{"compound": "C6H5ON2Cl", "space_group": "P21/c", "method": "r²SCAN+rVV10", "volume [Å³ per atom]": 10.5, "experimental value": "volume 11.26 Å³/atom (293 K, diffraction)"}
{"compound": "(01-15) rhombohedral PtRh surface", "space_group": "R-3m, #166", "method": "r2SCAN", "work function [eV]": 5.03}
{"compound": "Ni5SiP", "space_group": "P4/mmm", "method": "r2SCAN", "density [g/cm³]": 7.66, "energy above competing phases [meV/atom]": -19, "cohesive energy [eV/atom]": 4.97, "states at Fermi level [per eV per atom]": 0.60}
{"compound": "(101) triclinic PbZn15Ge16As8P24 surface", "space_group": "P1, #1", "method": "r2SCAN", "remark": "may be polar", "surface energy [J/m²]": 0.84}
{"compound": "(11-23) rhombohedral VIn3O6 surface", "space_group": "R-3, #148", "method": "r2SCAN", "adsorption energy of NH3 on a metal or metalloid ion [eV]": -1.42}
{"compound": "monoclinic Bi2Pb2AuPd3", "space_group": "Cm, #8", "method": "r2SCAN", "magnetic moment [μB per atom]": 0.00}
{"compound": "(111) tetragonal Zn2HfGe surface", "space_group": "P4/mmm, #123", "method": "r2SCAN", "work function [eV]": 4.46}
{"compound": "Mo3Pt2N", "space_group": "P4132", "system": "(211) surface", "method": "r2SCAN", "surface energy [J/m²]": 2.71}
{"compound": "Lu6In5RhO18", "space_group": "Cm", "method": "r²SCANh", "remark": "the magnetic order is undecided", "largest atomic moment [μB]": 1.20, "magnetisation [T]": 0.06}
{"compound": "tetragonal Ga2Nb3", "space_group": "P4/mbm, #127", "system": "isolated Te solute atom", "method": "r2SCAN", "heat of solution of Te [eV]": 0.02, "heat of solution of Te at saturation [eV]": 1.05, "change of volume by one atom of Te [Å³]": 7.5, "binding energy of Te with a vacancy [eV]": 1.33}
{"compound": "rhombohedral Sn4HgS8", "space_group": "R-3m, #166", "method": "r²SCAN+rVV10", "volume [Å³ per atom]": 23.9}
{"compound": "triclinic Li12Fe4NbO32H4P7", "space_group": "P1, #1", "method": "r²SCANh", "band gap by r2SCANh [eV]": 2.86}
{"compound": "orthorhombic PtMgSi", "space_group": "Pnma, #62", "method": "r2SCAN", "density [g/cm³]": 8.58, "energy above competing phases [meV/atom]": 2, "cohesive energy [eV/atom]": 4.79, "states at Fermi level [per eV per atom]": 0.27}
{"compound": "monoclinic InRbSb", "space_group": "C2/m, #12", "method": "r²SCAN+rVV10", "density [g/cm³]": 5.10, "energy above competing phases [meV/atom]": -37, "cohesive energy [eV/atom]": 2.60}
{"compound": "trigonal Sc18Mo2O36S", "space_group": "P-3, #147", "method": "r²SCANh", "volume [Å³ per atom]": 11.0}
{"compound": "orthorhombic Ga3ZnZr4", "space_group": "Pmm2, #25", "method": "r2SCAN", "density [g/cm³]": 6.91, "energy above competing phases [meV/atom]": 28, "cohesive energy [eV/atom]": 4.69, "states at Fermi level [per eV per atom]": 0.64}